Calculated properties

## bct In
r2SCAN results
volume: 26.3 Å³/atom
observed: volume 26.14 Å³/atom (diffraction)

## CaCd$_{3}$Al (I4mm), under 2 GPa pressure
r2SCAN results
density of states within about 0.2 eV of the Fermi level: 0.439 states/eV per atom

## SrAg$_{2}$O$_{2}$ (P$\bar{3}$m1)
r2SCAN results
remark: without LO-TO splitting
highest zone-center phonon frequency: 370 cm-1

## Cd4SnTe5 (R-3m)
PBEsol results
formation energy: -0.28 eV/atom